Calculated properties

formula  space group  method  a [Å]  cell length b [Å]  length of lattice vector c [Å]  mass per unit volume [g/cm3]  mean nearest-neighbor separation [Å]  closest atom–atom distance [Å]  experiment
MnP-type PtGe  Pnma  GGA-PBEsol  5.750  3.693  6.095  13.74  2.489  2.489  a = 5.732, b = 3.701, c = 6.088 Å (diffraction, on the paper's own axes)